Calculated properties

BaCaZr2O6 (Pmm2); MACE-MPA-0 (machine-learned potential); energy of formation: -3.34 eV/atom
HgTe (P3221); PET-MAD-S 1.6+D3(BJ) (machine-learned potential); volume: 31.6 Å³/atom; vs measured: HgTe (F-43m): volume 34.01 Å³/atom (diffraction)
ordered Zr₀.₅Hf₀.₅N (P6̄m2, no. 187); PET-OMat-S (machine-learned potential); energy of formation: -1.77 eV/atom
niobium pentoxide (Nb₂O₅) (P2₁/m, no. 11), [100] axis strained uniaxially by -2.4%; HSE06@PBE; calculated band gap: 4.52 eV; vs measured: Nb2O5 (phase not stated): band gap 3.4 eV (n-type)
ThSn2O6 (P-31m); SevenNet-0 (machine-learned potential); elastic Debye temperature: 385.2 K
strontium titanate (SrTiO₃) (Pm3̄m, no. 221), cell parameters taken from SrHfO₃; r2SCAN (remark: doubtful); mean electron mass: 0.68 m_e; vs measured: SrTiO3 (Pm-3m): electron mass 1.8 mₑ (roughly, a density-of-states mass, at light doping, below 9 K, from the electronic specific heat, on Nb-doped single crystals)
ordered Ge₀.₂₅Si₀.₇₅O₂ (C2, no. 5), uniaxial [010] strain of -1.5%, laterally clamped; RPBE; hole mass (harmonic mean over directions): 2.460 m_e; energy relative to the unstrained cell: 0.784 meV/atom; uniaxial stress, positive in tension: -0.773 GPa
fcc cobalt; TPSS (remark: doubtful); density of states within about 0.4 eV of the Fermi level: 2.256 states/eV per atom
L10 NiFe (P4/mmm); r²SCAN+rVV10; net moment: 1.75 μB/atom; vs measured: Fe0.5Ni0.5 (alloy, Fm-3m): saturation moment per atom 1.69 μB (experimental value quoted from Swartzendruber et al.)
LiBaGaP₂ (I4̄m2, no. 119), [001] axis strained uniaxially by +2%; HSE06@PBE; calculated band gap: 1.28 eV
Ni2Cu3Al5 (P4/mmm); PBE (remark: doubtful: the k-mesh, or the interpolation on it, may be too coarse); density of states within about 0.2 eV of the Fermi level: 0.308 states/eV per atom
GaAl₂As₃ (Imm2, no. 44), under biaxial strain of +3% in the (001) plane; PBEsol; volume: 23.6 Å³/atom
Ag (Im-3m); PBE+D3 (remark: doubtful); energy relative to the fcc structure: 37.68 meV/atom
ordered NbS₁.₅Te₀.₅ (P3̄m1, no. 164); PBE+D3(BJ); energy of formation: -0.96 eV/atom
ordered Ta₀.₅Nb₀.₅Bi (Cm, no. 8); PET-OMat-S (machine-learned potential); shear modulus (Hill average): 31.55 GPa; Young's modulus (Hill average): 86.38 GPa; Poisson's ratio (Hill average): 0.369; longitudinal speed of sound in a polycrystal: 3.514 km/s; transverse speed of sound in a polycrystal: 1.601 km/s; elastic Debye temperature: 188.0 K
TiMo₂SnS₈ (C2/m, no. 12), [100] axis strained uniaxially by +2.25%; GFN1-xTB (tight binding) (remark: doubtful: it relaxed to a cell whose proportions differ from the given one's by over 8%); calculated band gap: 0.00 eV
HfZr₂TiSi₄ (Pmm2, no. 25), under 3 GPa; MACE-MPA-0 (machine-learned potential); volume: 16.8 Å³/atom
alpha-cristobalite SiO2 (P41212), -1% uniaxial strain along [001]; Tersoff (force field) (remark: without LO-TO splitting); top optical phonon: 1233 cm-1; vs measured: unstrained SiO2 (P41212): highest zone-centre phonon 1196 cm⁻¹ (powder, infrared spectroscopy)
LaMnPb₂ (I4/mmm, no. 139); PBEsol (remark: not the ground state); calculated band gap: 0.00 eV
MgCdZnSe3 (P3m1); PBEsol; lowest optical phonon at the zone centre (negative if imaginary): 37.28 cm⁻¹
CuPt₇ (Fm3̄m, no. 225); AM05; density of states within about 0.2 eV of the Fermi level: 1.163 states/eV per atom
aluminum antimonide (AlSb); PET-OMat-S (machine-learned potential); volume: 30.2 Å³/atom; vs measured: volume 28.86 Å³/atom (diffraction)
Ag₄AsCl (R3̄m, no. 166); LDA; density of states within about 0.2 eV of the Fermi level: 0.199 states/eV per atom
Zn₂NCl (R3m, no. 160), under biaxial strain of -1% in the (0001) plane; PBE+D3; energy relative to the unstrained cell: 2.108 meV/atom; mean in-plane stress, positive in tension: -2.026 GPa
SmPd2Ga2 (I4/mmm), -2.4% uniaxial strain along [100], other dimensions held; MACE-MPA-0 (machine-learned potential); energy relative to the unstrained cell: 3.403 meV/atom; uniaxial stress, positive in tension: -2.391 GPa
SnBiSbTe₄, 2D form, biaxially strained in plane by +1.5%; WC; hole mass (harmonic mean over directions): 0.624 m_e; energy relative to the unstrained cell: 3.137 meV/atom; mean in-plane stress, positive in tension: 1.446 N/m
SrMg₂CaH₈ (P3̄m1, no. 164); PBE (remark: doubtful); hole mass (harmonic mean over directions): 1.606 m_e
LaYAl₂O₆ (I4̄2m, no. 121); AM05; mean electron mass: 0.63 m_e
C₃Si (P3m1, no. 156), +3.6% [0001]/[11̄00] shear strain; GFN1-xTB (tight binding); energy relative to the unstrained cell: 6.124 meV/atom; shear stress: 6.567 GPa
ZrGeSi (C2/c), on the lattice of TiGeSi; PBEsol; mean distance to the nearest neighbour: 2.557 Å; mean distance from the Zr site to its 10 nearest neighbours: 2.717 Å
CuAu-ordered Ga2AsSb (P-4m2), +4.5% uniaxial strain along [001]; LDA; volume: 25.4 Å³/atom
ZnSn₃O₄ (I4mm, no. 107), [001] axis strained uniaxially by +2%; r²SCAN+D3(BJ); hole mass (harmonic mean over directions): 1.002 m_e; energy relative to the unstrained cell: 0.708 meV/atom; uniaxial stress, positive in tension: 0.651 GPa